First-principles data

| Compound | Space group | Functional | Formation energy [eV per atom] | experiment |
|---|---|---|---|---|
| rock-salt LaSb | Fm-3m | BEEF-vdW | -1.3 | formation enthalpy = -261.1 kJ/mol (300 K, direct-reaction isoperibol calorimetry) |
| PdIn | Pm-3m | HSE06 hybrid DFT | -0.7 | formation enthalpy = -122.8 kJ/mol (powder, 320 K, liquid-tin solution calorimetry) |
| RbClO$_{3}$ | R3m | LAK | -0.8 | formation enthalpy = -392.4 kJ/mol (298 K) |
| LaIr$_{3}$ | R-3m | vdW-DF3-opt2 | -0.5 | - |
| TlCuSe$_{2}$ | I-42d | rev-vdW-DF2 | -0.2 | formation enthalpy = -97.91 kJ/mol, or -0.2537 eV/atom (298 K, EMF) |
| PrFe4P12 | Im-3 | MS2 | -0.6 | - |
| hashemite (BaCrO$_{4}$) | - | PBE+D3 | -2.5 | formation enthalpy = -1446 kJ/mol (298 K) |
| Cd4P2I3 | Pbca | r2SCAN, corrected for spin-orbit coupling | -0.5 | - |